Formula  Space group  Case  Theory  Remark  Result  experiment
K₂HOCl  #11  -  r²SCAN+D4  -  volume 20.7 Å³/atom  -
Al₂GeS  #122  -  r²SCAN  -  electron effective mass 0.32 m_e  -
RbLiMgO2  C2/m  -  MACE-MPA-0 (machine-learned potential)  -  lowest optical phonon at the zone centre (negative if imaginary) 38.91 cm⁻¹  -
AgLiTe  #216  -  HSE  -  volume 24.0 Å³/atom  -
ZnK₂RbCsSb₂  #160  -  DFT-LDA  -  volume 43.4 Å³/atom  -
SnS₂  #227  -1.2% [001] uniaxial strain  DFT-LDA  without LO-TO splitting  highest zone-center phonon 321 cm-1  unstrained SnS2 (P-3m1): highest zone-centre phonon = 339 cm⁻¹ (single crystal, room-temperature far-infrared reflectivity)
Y₂CsRbSe₄  #187  -  r²SCAN  -  lowest optical phonon at the zone centre (negative if imaginary) 36.14 cm⁻¹; mean electronic relative permittivity 4.947; long-wavelength refractive index (mean over directions) 2.224; birefringence (extraordinary less ordinary index) -0.201  -
AuRbF₆  #148  -  vdW-DF-C09  -  formation energy -1.63 eV/atom  -
GaTiHfC  #164  -  MS1  -  computed band gap 0.00 eV  -
Fr₂Se₂S  #36  -  r²SCAN+D3(BJ)-ATM+SOC  doubtful  hole mass (harmonic mean over directions) 3.668 m_e  -
CaYPt2Cd  C2  -  PET-OMAD-S (machine-learned potential)  -  highest zone-centre vibration of the computed cell 231.0 cm⁻¹; energy of mixing from Ca2Pt2Cd and Y2Pt2Cd in the Immm structure 2.672 meV/atom  -
Mo₃NbTaW  #35  -  r²SCAN+rVV10  -  density of states within about 0.2 eV of the Fermi level 0.496 states/eV per atom; Drude plasma energy (mean over directions) 7.035 eV; resistivity times mean free path, ρλ (mean over directions) 8.493 10⁻¹⁶ Ω m²  -
RbO2Cl  Cmcm  -0.5% biaxial strain in the (001) plane  r²SCAN+D4  -  static dielectric constant 5.4  -
Ga₂Ag₂LaSr  #164  +2.4% [112̄0] uniaxial strain  vdW-DF-C09  -  volume 24.3 Å³/atom  -
CaTlSeBr  R3m  -  r²SCAN+rVV10  -  lattice constant a 4.212 Å; lattice constant c 24.08 Å; density 5.429 g/cm³; mean distance to the nearest neighbour 2.962 Å  -
BiBa₄Cl₅  #71  -  GGA-PBEsol  doubtful  electron effective mass 0.40 m_e  -
Au₂Sr₂PAs  #187  -  rMS-RPBEl  -  computed band gap 0.00 eV  -
Al₂GaScN₄  #111  -4.5% [001] uniaxial strain  GGA-PBEsol  -  computed smallest direct gap 3.298 eV  -
Al₂Ga₂In₃P₇  #119  -  PET-OMAD-S (machine-learned potential)  -  volume 22.4 Å³/atom  -
PtCaSiGe₂  #107  (110) plane strained biaxially by +2.4%  HISS  -  volume 19.2 Å³/atom  -
ZnPd₂Au  #123  -  r²SCAN  -  formation energy -0.36 eV/atom  -
Cd₂MgO₃  #164  (0001) plane strained biaxially by -1.5%  r²SCAN  -  lattice constant a 3.154 Å; lattice constant c 8.121 Å; density 7.052 g/cm³; mean distance to the nearest neighbour 2.235 Å; shortest distance from Mg to its first shell of neighbours 2.146 Å; longest distance from Mg to its first shell of neighbours 2.146 Å  -
NbAlO₄  #119  input structure: Imm2  r²SCAN+D3(BJ)  -  computed smallest direct gap 2.285 eV  -
CdPb₅Se₃Te₃  #156  -  HSE  -  volume 30.7 Å³/atom  -